Simulation summary

rev-vdW-DF2 run on GaS [R-3m], +1.2% uniaxial strain along [11-20] finished: mean atomic volume = 22.0 Å³/atom [lab value: unstrained GaS (P63/mmc): volume = 21.57 Å³/atom (diffraction)]
PBEsol run on BaAl2SnO6 [P4/mmm] finished: mean atomic volume = 10.7 Å³/atom
PET-OMAD-S (machine-learned potential) run on Lu3Rh2Pt [P4/mmm] finished: mean atomic volume = 18.5 Å³/atom
r2SCAN run on AgZnAlSe3 [Cm], Cm order with 57% unlike pairs finished: mean atomic volume = 24.1 Å³/atom
r2SCAN+rVV10 run on Nb2Sn3SSe9 [P3m1], +4.5% biaxial strain in the (0001) plane finished: mean atomic volume = 25.6 Å³/atom
r2SCAN run on In8NAs7 [R3] finished: mean atomic volume = 24.3 Å³/atom
PBEsol+D3 run on BI3 [P6_3/m], at 8 GPa finished: mean atomic volume = 25.9 Å³/atom
PBEsol run on tetragonal Zn3P2, at 5 GPa finished: mean atomic volume = 16.9 Å³/atom [lab value: Zn3P2 (P42/nmc) at ambient pressure: volume = 18.59 Å³/atom (diffraction)]
SevenNet-0+D3(BJ) (machine-learned potential) run on Hf2SnS4Se2 [P-3m1] finished: mean atomic volume = 22.8 Å³/atom
r2SCAN run on CsLaSTe [R3m], -3.6% biaxial strain in the (0001) plane finished: mean atomic volume = 36.1 Å³/atom
vdW-DF2 run on Bi2SSe2 [R3m] finished: mean atomic volume = 31.6 Å³/atom
HSE06+D3(BJ) run on NbVSe4 [Pm] finished: mean atomic volume = 19.9 Å³/atom
HSE06 run on ordered Sr0.5Ca0.5PbTe2 [P2/m] finished: mean atomic volume = 35.1 Å³/atom
r2SCAN run on MgCdZnSe2S [P1] finished: mean atomic volume = 24.6 Å³/atom
r2SCAN+D3(BJ) run on C4H5N3O2 [P1], at 4 GPa finished: mean atomic volume = 7.9 Å³/atom [lab value: C4H5N3O2 (P1) at ambient pressure: volume = 9.69 Å³/atom (105 K, diffraction)]
MACE-MPA-0 (machine-learned potential) run on MnFe2PtNi2 [P4mm], +1% biaxial strain in the (001) plane finished: mean atomic volume = 12.8 Å³/atom